First-principles data

DFT (r2SCAN) predicts that La₃Pd₂ (R-3) has a calculated bandgap of 0.00 eV.
hybrid DFT (HSE06) gives Ba₃Sr₄O₇ (Immm) a calculated bandgap of 3.85 eV.
G0W0 with spin-orbit coupling gives MgHg2Cd2Se5 (I-4m2) a calculated bandgap of 0.98 eV.
r²SCAN+rVV10 predicts that Cs₈TlPb₈Br₂₃ (Cm) has a calculated bandgap of 0.79 eV.
an optimally tuned hybrid with spin-orbit coupling gives CsGaSe₂-mC16 (C2/c) a calculated bandgap of 4.41 eV.
DFT (r2SCAN) gives ScTaGe4 (Amm2) a calculated bandgap of 0.00 eV.
hybrid DFT (HSE06) gives Rb₃W₂O₈ (P-1) a calculated bandgap of 4.81 eV.
hybrid DFT (HSE06) gives Zn2SnSiP4 (I-4) a calculated bandgap of 1.95 eV.
DFT (r2SCAN) predicts that Zr₂₅Pd₂₇Sn₂₆ (R3) has a calculated bandgap of 0.00 eV.
hybrid DFT (HSE06) predicts that LiGdHg₂₂Cd₈S₃₂ (P-42m) has a calculated bandgap of 1.08 eV.
hybrid DFT (HSE06) gives BaInI₃ (Pnma) a calculated bandgap of 3.69 eV.
hybrid DFT (HSE06) gives BiIn₂O₂F₅ (Cmc2₁) a calculated bandgap of 3.42 eV.
hybrid DFT (HSE06) predicts that NaTl₄In₅Se₁₀ (I4/mcm) has a calculated bandgap of 1.34 eV.
hybrid DFT (HSE06) predicts that K2PdSiTe4 (I4/mcm) has a calculated bandgap of 1.57 eV.
hybrid DFT (HSE06) predicts that Y₂BiN (P4/nmm) has a calculated bandgap of 0.00 eV.
r²SCAN+rVV10 gives Ag₈In₇CmTe₁₂Se₄ (P1) a calculated bandgap of 0.62 eV.
In the lab, AgCuIn2Se4 (alloy, I-42d) shows a band gap of 1.09 eV (film, 300 K, optical transmission). hybrid DFT (HSE06) gives AgCuIn₂Se₄ (I-4) a calculated bandgap of 0.80 eV.
DFT (PBEsol) predicts that Li₂ZnF₄ (Fd-3m) has a calculated bandgap of 5.03 eV.
DFT (r2SCAN) predicts that Fe2HfAl (Fm-3m) has a calculated bandgap of 0.00 eV.
DD-r²SCANH with spin-orbit coupling predicts that Sb₃AsI₁₂Br₈Cl₂₄ (P-1) has a calculated bandgap of 2.41 eV.
r²SCAN+D4 gives Tb₄Y₆Te₁₅ (C2/m) (remark: 4f levels left out) a calculated bandgap of 0.96 eV.
hybrid DFT (HSE06) predicts that ZnBeSi₂N₄ (Pmn2₁) has a calculated bandgap of 5.62 eV.
hybrid DFT (HSE06) predicts that CuRh₂O₃(OH) (P2₁/m) has a calculated bandgap of 2.53 eV.
DFT (r2SCAN) predicts that BaSrSmGaS₅ (Ima2) (remark: 4f levels left out) has a calculated bandgap of 2.18 eV.